DFT results

| Crystal | Space group | Case | Method | Remark | Result | expt. |
|---|---|---|---|---|---|---|
| fcc Cu | - | - | r2SCAN | - | mean density of states in a window of roughly ±0.2 eV centred on E<sub>F</sub> 0.276 states/eV per atom; average band velocity magnitude at E<sub>F</sub> 11.77 10⁵ m/s | - |
| FeCsS<sub>2</sub> | Immm, no. 71 | (001) biaxial strain, ε = +1.5% | PBEsol | - | magnetic moment per atom 0.00 μB/atom | - |
| BiSb<sub>3</sub>Te<sub>6</sub> | - | 2D slab | HSE06@PBE | - | valence band maximum below the vacuum level 5.32 eV | - |
| CoFe<sub>3</sub>Cs<sub>2</sub>F<sub>10</sub> | P-1, no. 2 | - | r2SCAN | - | max. atomic spin moment m<sub>s</sub> 3.690 μB | - |
| MgZnO2 | Cm | - | MACE-MPA-0 (machine-learned potential) | - | average volume per atom 12.3 Å3/atom | - |
| SnTi<sub>3</sub> | Pm-3m, no. 221 | - | PBE | - | E<sub>form</sub> -0.26 eV per atom | - |
| CrIr3 | Pm-3m | - | r2SCAN | - | mean density of states in a window of roughly ±0.2 eV centred on E<sub>F</sub> 0.682 states/eV per atom; average band velocity magnitude at E<sub>F</sub> 5.820 10⁵ m/s; degree of spin polarisation around E<sub>F</sub> 38.84 %; max. atomic spin moment m<sub>s</sub> 2.504 μB | - |
| Cd<sub>7</sub>HgS<sub>6</sub>Te<sub>2</sub> | P3m1, no. 156 | - | PBE+D3(BJ) | - | average volume per atom 27.0 Å3/atom | - |
| ZrSiC2 | P3m1 | - | LDA | doubtful: it includes the strain energy of another functional's geometry | E<sub>form</sub> -0.03 eV per atom | - |
| Cd2HgSe3 | I-4m2 | - | PBEsol | - | softest optical mode frequency at q = 0 (negative if unstable) 26.74 cm⁻¹ | - |
| Pb<sub>6</sub>S<sub>5</sub>Se | P2/m, no. 10 | - | PBEsol | - | average volume per atom 26.0 Å3/atom | - |
| Ga<sub>3</sub>YN<sub>4</sub> | Pm-3m, no. 221 | - | SevenNet-0 (machine-learned potential) | - | bulk elastic modulus 202 GPa | - |
| rhombohedral perovskite GaLaO<sub>3</sub> | - | initial space group R3c | r2SCAN | - | calculated direct band gap 4.201 eV | GaLaO3 (Pnma): band gap = 4.4 eV |
| ReSSe | P6<sub>3</sub>mc, no. 186 | - | PBE+D3(BJ) | - | E<sub>form</sub> -0.27 eV per atom | - |
| BaPt5 | P6/mmm | - | r2SCAN | - | a-axis length 5.583 Å; unit-cell parameter c 4.313 Å; crystal density 15.87 g/cm^3; mean nearest-neighbor separation 2.781 Å; shortest Pt–neighbor distance in the first coordination shell 2.692 Å; longest Pt–X distance (X = first-shell neighbor) 2.792 Å | a = 5.505, c = 4.342 Å (CaCu5 type, quenched high-temperature phase), density = 16.21 g/cm³ (CaCu5 type, X-ray density, X-ray powder diffraction) |
| Ti6VC2N5 | R3m | +1.5% biaxial strain in the (0001) plane | PBEsol | - | a-axis length 3.027 Å; unit-cell parameter c 50.49 Å; crystal density 5.373 g/cm^3; mean nearest-neighbor separation 2.107 Å; shortest V–neighbor distance in the first coordination shell 2.066 Å; longest V–X distance (X = first-shell neighbor) 2.107 Å | - |
| SnS<sub>2</sub> | Fd-3m, no. 227 | (001) biaxial strain, ε = +0.5% | PBE | - | elastic strain energy 0.242 meV per atom; mean in-plane stress σ<sub>∥</sub> (positive = tensile) 0.308 GPa | - |
| TiSi | P6<sub>3</sub>/mmc, no. 194 | - | r2SCAN | - | average volume per atom 17.1 Å3/atom | - |
| HfSe2 | - | sheet, +0.8% biaxial strain in its plane | PBE | - | electron affinity 5.05 eV | - |
| InSc<sub>4</sub>N<sub>5</sub> | R-3m, no. 166 | (0001) biaxial strain, ε = +1% | LDA | - | average volume per atom 11.4 Å3/atom | - |
| Nb<sub>3</sub>HfN<sub>4</sub> | Pmm2, no. 25 | (010) biaxial strain, ε = +1.5% | PBEsol | - | mean density of states in a window of roughly ±0.2 eV centred on E<sub>F</sub> 0.348 states/eV per atom; elastic strain energy 9.732 meV per atom; mean in-plane stress σ<sub>∥</sub> (positive = tensile) 9.875 GPa | - |
| SnGeSi<sub>2</sub>O<sub>8</sub> | C2, no. 5 | (100) biaxial strain, ε = +1.2% | MACE-MPA-0 (machine-learned potential) | - | elastic strain energy 0.633 meV per atom; mean in-plane stress σ<sub>∥</sub> (positive = tensile) 0.515 GPa | - |
| Ni<sub>6</sub>BSi<sub>2</sub> | P-62m, no. 189 | (10-10) biaxial strain, ε = -0.8% | PBEsol | - | unit-cell parameter c 2.791 Å; crystal density 7.787 g/cm^3; mean nearest-neighbor separation 2.201 Å; shortest Si–neighbor distance in the first coordination shell 2.319 Å; longest Si–X distance (X = first-shell neighbor) 2.355 Å; perpendicular strain ε<sub>⊥</sub> along the (10-10) normal 0.879 % | unstrained Ni6BSi2 (Fe2P type (C22), P-62m): a = 6.105, c = 2.875 Å |
| SiGe | F-43m, no. 216 | with the lattice vectors of SiSn | LDA | without LO-TO splitting | maximum zone-center phonon frequency (no LO-TO splitting) 323 cm⁻¹ | Si0.5Ge0.5 (diamond-type random alloy, Fd-3m): highest zone-centre phonon = 490 cm⁻¹ (film, 300 K, Raman scattering) |